Computed values

RPBE gives ordered ZnS0.5Se0.5 [P-4m2] (+3% biaxial strain in the (100) plane) a calculated lowest direct bandgap of 1.452 eV.

PBEsol gives BaPbSn2O6 [P4/mmm] a calculated lowest direct bandgap of 1.877 eV.

GW (G0W0@PBE) predicts that ordered Hf0.75Zr0.25O2 [C2/m] (-3% biaxial strain in the (001) plane) has a calculated lowest direct bandgap of 5.605 eV.

LDA predicts that Ga2Al2AsSb3 [R3m] (-1.5% uniaxial strain along [0001]) has a calculated lowest direct bandgap of 0.399 eV.

HSE06 gives HfO2 [Pa-3] a calculated lowest direct bandgap of 6.128 eV. When HfO2 (monoclinic, P21/c) is measured, the smallest direct gap is 5.61 eV (powder, 300 K, diffuse reflectance).

PBE gives OsSi [P2_13] (on the lattice of FeSi) a calculated lowest direct bandgap of 0.329 eV. In experiments on unstrained OsSi (cubic, P213), the band gap is 0.34 eV.

HSE06 gives cubic CdSe [F-43m] a calculated lowest direct bandgap of 1.234 eV. In the lab, it shows a band gap of 1.7 eV (sphalerite, 300 K, direct).

PBEsol gives NaOH [Pbcm] (+1.5% biaxial strain in the (010) plane) a calculated lowest direct bandgap of 3.264 eV.

PBEsol predicts that rutile SnO2 [P4_2/mnm] has a calculated lowest direct bandgap of 0.546 eV. Experiment gives SnO2 (P42/mnm) a band gap of 3.7 eV (rutile).

LDA predicts that rock-salt MgTe has a calculated lowest direct bandgap of 2.221 eV. When MgTe (F-43m) is measured, the band gap is 3.5 eV (quoted in the Experimental column of Table 1).

GW (G0W0@LDA) gives rock-salt ZnO [Fm-3m] a calculated lowest direct bandgap of 3.811 eV. Experimentally, ZnO (wurtzite, P63mc) has a band gap of 3.4 eV (300 K).

HSE06@PBE gives Ga2BAl3N6 [P31m] (+2% biaxial strain in the (0001) plane) a calculated lowest direct bandgap of 4.347 eV.